Calculated properties

1. Al(C2H5)F2_ads → Al(C2H5)F_ads + F_ads on aluminum-terminated Al3Ta(110): harmonic transition-state theory on rev-vdW-DF2 (remark: this method missed its lab check on barriers) log10(kf/s⁻¹) at 200 °C 5.8, log10(kf/s⁻¹) at 300 °C 7.3, log10(kf/s⁻¹) at 400 °C 8.3, log10 of the reaction probability per gas-surface collision at 300 °C 0.0
2. ferroelectric Pca2_1 Hf0.5Zr0.5O2(001) film sandwiched between Ti-terminated TiN(111) electrodes under short-circuit conditions, 8 cation planes thick, ordered alloy, rock-salt TiN strained to fit the film, abrupt single-domain model, polarization counted from cubic fluorite, with 1 O added for each outermost cation at its top interface, polarized away from the top interface: LDA on r²SCAN+rVV10 geometries (remark: the same calculation in HSE06 missed its lab check; the film became distorted at an interface) electron Schottky barrier height with polarization pointing away from the interface 1.25 eV, electron barrier height for polarization directed toward the interface 0.35 eV, hole barrier Φh at the interface with negative bound polarization charge 2.69 eV, depth of the valence-band maximum below the electrode Fermi level (P toward the interface) 3.59 eV
3. (010)-oriented 180° domain boundary in polar orthorhombic HfO2, space group Pca2_1, with the tetragonal pattern reversed and the polar layers shifted by half a cell, at -1% biaxial strain across the polar axis: DFT-PBEsol (remark: not checked against measurements) polarization jump across the domain wall, O kept within its cation tetrahedron 114.8 μC/cm2
4. SiC (F-43m), recoiling C atom, bonded to 4 Si, 184-atom cell at 0 K, kicked along [-0.08 -1 -0.75], 33° from pointing at a bonded neighbour, on a line that passes 0.5 Å from the C atom 3.0 Å ahead, one trajectory after a recoil of 29.7 eV: r²SCAN molecular dynamics PKA displacement at t = 2.58 fs 0.55 Å, PKA displacement at t = 3.63 fs 0.75 Å, PKA displacement at t = 4.73 fs 0.94 Å, PKA displacement at t = 7.28 fs 1.30 Å, PKA displacement at t = 10.84 fs 1.78 Å, PKA displacement at t = 16.28 fs 2.42 Å
5. wurtzite Al0.67Sc0.33N with silicon substituted on 6.25% of cation sites and a compensating cation-vacancy concentration of 2.08% of cation sites, zero stress, one Al28Sc16Si3N48 special quasirandom structure (SQS): r²SCAN+rVV10 volume/cation 22.90 Å^3, lattice constant ratio (c/a) 1.545, internal parameter u averaged over the cell 0.3948
6. CH2CH adsorbed on the Mo(110) surface precovered with 8.0 × 10^14 O atoms/cm², 1.12 nm² of surface per periodic cell: RPBE//rev-vdW-DF2 (remark: the same calculation in rev-vdW-DF2 missed its lab check on clean surfaces; the layer rearranges into a higher form than its reference, and a lower one may exist; an adsorbed state may be short-lived) change in adsorption energy relative to the clean surface (positive = weaker binding) 0.95 eV
7. dissociation of adsorbed B2 into 2 B adatoms on the Si-terminated NiSi2(111) surface: r²SCAN+rVV10//rev-vdW-DF2 (remark: the same calculation in rev-vdW-DF2 missed its lab check) transition-state energy relative to the adsorbed reactant 1.91 eV
8. the gas-phase ion-pair formation e⁻ + PhSH → C6H5S⁺ (SMILES [S]c1ccccc1) + H⁻ + e⁻, parent molecule: benzenethiol: r²SCAN-D4//ωB97X-D3(BJ) (remark: not checked against measurements; a ground state's spin is unsure) thermodynamic threshold (T = 0 K) 10.97 eV
9. reaction Si2Cl6* → 2 SiCl3* on Ni-terminated δ-Ni2Si(100) (axes b < a < c): harmonic transition-state theory on r²SCAN+rVV10//rev-vdW-DF2 (remark: the same calculation in rev-vdW-DF2 missed its lab check on barriers; only an estimate, as no saddle converged) log10(kf/s⁻¹) at 200 °C 8.5, log10(kf/s⁻¹) at 300 °C 9.3, log10(kf/s⁻¹) at 400 °C 9.8, 300 °C reverse rate constant per site at unit coverages, log10(k/s⁻¹) -10.2, log10 of the reaction probability per gas-surface collision at 300 °C 0.0
10. cuprite Cu2O, As_O: DFT-r2SCAN (remark: this charge state isn't settled) Q_Bader(As), q = +1 -0.25 e
11. Rh thermal ALD process [RhCl(CO)2]2/N2O on Rh(111), doses: 10 Pa for 2 s then 100 Pa for 10 s, with 5 s purges: a mean-field microkinetic model on r²SCAN+rVV10//rev-vdW-DF2 (worse than guessing on published processes) (remark: this model missed its lab check; the model has no sink for the precursor's carbon, so any that stays limits growth; the slab's lower magnetic state isn't used; unlimited, CVD-like growth from an endless supply of gas) net Rh atom uptake per ALD cycle at 400 °C 20 atoms/nm²
12. pseudomorphic Cu overlayer on Ag(100), 1-monolayer film: r²SCAN+rVV10 work function 4.32 eV, shortest distance between the first layer and substrate Ag atoms 2.62 Å, mean Bader charge per first-layer atom 0.06 e, unsigned Hirshfeld spin moment per atom in the outermost layer 0.00 Bohr magnetons, d-band center of the top layer relative to the Fermi level -2.12 eV
13. gas-phase ion-pair formation e⁻ + GaMe(NHMe) → Ga(NHMe)⁺ + CH3⁻ + e⁻: B2GP-PLYP-D3(BJ)//ωB97X-D3(BJ) (remark: not checked against measurements) thermodynamic threshold (T = 0 K) 9.01 eV
14. pristine GaN(10-10), etch step (*N)2(*NH)GaCl → the surface without it + GaCl(g) (GaCl leaving; once the site has reacted with 1 HCl), computational cell spanning 0.99 nm² in the surface plane: r²SCAN+rVV10 (remark: not checked against measurements; a higher saddle may lie on the way; a spin crossing wasn't calculated; it's only for a move to another site; the saddle covers only part of the step; the saddle may be that of another motion) reaction barrier 3.61 eV, reverse barrier height measured from the adsorbed product state 0.10 eV, overall energy barrier (largest increase from any state to a subsequent one, including desorption) 6.64 eV
15. Li2Pd (P6/mmm): DFT-r2SCAN (remark: the lattice has imaginary phonons at 295 K in one or more functionals) lattice constant a 4.226 Å, c lattice constant 2.681 Å [expt.: a = 4.222, c = 2.724 Å (diffraction)]
16. adsorbate-free Ru(0001), C atom (in C4H9S; bonded to 2 H and 2 C; one of 2 alike) of reacted BuSH (split into C4H9S (on Ru) and H (on Ru)), surface concentration Γ = 0.99 nm⁻²: RPBE ΔSCF on r²SCAN+rVV10 geometries (remark: not checked against measurements; other products may be lower) core-level C 1s binding-energy shift (relative to C bonded to 2 H and 2 C in gaseous BuSH, 1.52 and 1.53 Å from its heavy neighbours, after adding the adsorbate-free surface's work function) -1.28 eV
17. gas-phase reaction SiCl3OCH(CH2N(CH3)2)(CH3) → CH3N(CH3)CH2C(CH3)O + SiHCl3: RPBE//PBE0-D3(BJ) (remark: not checked against measurements) enthalpy change for the reaction at 298 K 100.0 kJ mol⁻¹
18. vapor-phase ligand metathesis of Ir(CH2CHCH2)(CO)3 with Al(CH3)3 giving Ir(CH3)(CO)3 and Al(CH2CHCH2)(CH3)2: ωB97X-D3(BJ) newly formed Ir–C bond distance in product 1 2.14 Å, Mayer bond order of the new Ir-C bond in the first product 0.82, Hirshfeld charge of Ir in the first product -0.03 e, length of the new aluminum–carbon bond in the second reaction product 2.00 Å, MBO of the newly formed Al–C bond in product 2 1.48, partial atomic charge of aluminum in the second product (Hirshfeld method) 0.49 e
19. Al/Rh-terminated RhAl(110) with one Al atom 2.2 Å below the surface replaced by N, nitrogen relaxes away from the ideal site: rev-vdW-DF2 (remark: this method missed its lab check on pure metals) substitution energy of N for Al (N referenced to gas-phase NH3 minus 3/2 H2, Al to solid Al) 4.98 eV, segregation energy relative to the equivalent site 4.3 Å below the surface (negative if this site is favored) -0.69 eV
20. Ti2PbC MAX phase, at the r2SCAN equilibrium geometry: HSE06 + Boltzmann transport with a constant mean free path (remark: the same calculation in r2SCAN missed its lab check; so anisotropic that a polycrystal's value can lie far from the mean) ordinary low-field Hall coefficient RH for B ∥ a at 295 K (negative for electrons) -2.48 ×10⁻¹⁰ m³/C, 295 K low-field ordinary Hall coefficient (B along c, electrons negative, holes positive) -2.06 ×10⁻¹⁰ m³/C, orientationally averaged weak-field ordinary Hall coefficient at 295 K -2.34 ×10⁻¹⁰ m³/C
21. gaseous Fe(CO)4(OH2)⁻, doublet, in loosely held pieces, anion of: aquatetracarbonyliron: ωB97X-D3(BJ) Hirshfeld charge on Fe -0.15 e, integrated spin density on the Fe atom (Hirshfeld partitioning) 0.82
22. amorphous InGaZnO4 quenched at 270 K/ps, Zn atom (bonded to 5 O at 1.98 to 2.43 Å), pristine structure from quench run 8: DFT-r2SCAN (remark: such values missed their lab check; a learned potential made the glass) ⁶⁷Zn NQCC (C_Q) 21.3 MHz, electric field gradient asymmetry parameter 0.31
23. one Cs atom on free-standing monolayer 1H-WSe2 with one Se vacancy in the upper face, at the transition state for passing through: r²SCAN+rVV10 energy penalty for distorting the sheet 7.52 eV
24. MeSH adsorbed on TiN(111), with a full layer of O in the places of the next N, molecularly adsorbed at 1.08 per nm²: RPBE (remark: the slab relaxes otherwise than in r2SCAN+rVV10; an idealized termination) shortest S-Ti bond length between adsorbate and surface 2.59 Å
25. bare α-quartz SiO2(0001), closed by siloxane bridges: r²SCAN on r²SCAN+rVV10 geometries out-of-plane electronic dielectric constant at the center of a thin slab 2.4
26. amorphous MoO3 with 4.1 OH per nm² (a model of molybdenum's native oxide), MoO2Cl2 adsorbed on a full inhibitor layer of butanethiol (bound by BuSH + OH* → C4H9S* + H2O; 4.1 per nm²), less one molecule per cell,, 1.46 nm² cell: optB88-vdW//r²SCAN+rVV10 (remark: not checked against measurements; one patch of a glass that a learned potential made) energy change on adsorption of the intact molecule (negative if bound) -1.07 eV
27. β-Si3N4(0001) (6.0 NH2/nm², 6.0 NH/nm²), N atom (in C4H14N3Ti; bonded to 2 C and Ti; accepting an H bond from N; one of 2 alike) of the adsorbed product of the step N-Ti(NMe2)3* + NH3 → N-Ti(NH2)(NMe2)2* + HNMe2 (earlier: Ti(NMe2)4 binds at N-H and loses NMe2 as HNMe2), surface concentration Γ = 0.67 nm⁻²: r²SCAN ΔSCF on r²SCAN+rVV10 geometries (remark: not checked against measurements; the product may have lower forms) shift in nitrogen 1s binding energy from that of nitrogen bonded to 2 C and Ti in gaseous tetrakis(dimethylamino)titanium -0.80 eV, initial-state part of the N 1s shift (relative to N bonded to 2 C and Ti in gaseous Ti(NMe2)4) -0.01 eV, final-state (screening) part of the N 1s shift (relative to N bonded to 2 C and Ti in gaseous Ti(NMe2)4) -0.79 eV
28. In-doped wurtzite GaN with In on 16.7% of cation sites, (0001) thin film under +3% biaxial strain, one quasirandom Ga40In8N48 supercell, monodomain state: DFT-PBEsol (remark: not checked against measurements) elastic stiffness constant C11 268 GPa, elastic stiffness constant C12 83 GPa, elastic stiffness constant C13 82 GPa, elastic stiffness constant C33 289 GPa, elastic stiffness constant C44 85 GPa
29. O2 as a molecular interstitial in an amorphous Ga2O3 matrix: HSE06 (relaxed in HSE06) (remark: a learned potential made the glass; not checked against measurements, and a related check on crystals missed) standard deviation of the (0/-2) charge transition level across sites adjacent to voids 0.26 eV, standard deviation of the (0/-1) charge transition level across sites adjacent to voids 0.43 eV, standard deviation of the (-1/-2) charge transition level across sites adjacent to voids 0.38 eV
30. amorphous In-Ga oxide (In:Ga = 1:1), O atom (bonded to 3 Ga at 1.81 to 2.04 Å), defect-free, quenched sample 3: LAK on r²SCAN geometries (remark: such values missed their lab check; a learned potential made the glass) ¹⁷O quadrupolar coupling constant C_Q 5.42 MHz
31. an extra K atom in porous organosilicate glass (SiCOH) with two methyl groups to three Si, charge +1, mean over cells: DD-PBE0 on r²SCAN geometries (remark: not checked against measurements; the glass is a bond-switching model) overall barrier to travel 10 Å from the most stable position 0.44 eV
32. gaseous CoO(OH), name: hydroxooxocobalt: B2GP-PLYP-D3(BJ)//ωB97X-D3(BJ) (remark: the triplet is spin-contaminated, so the true gap may differ much) ΔE(quintet → triplet) excluding zero-point energy 0.92 eV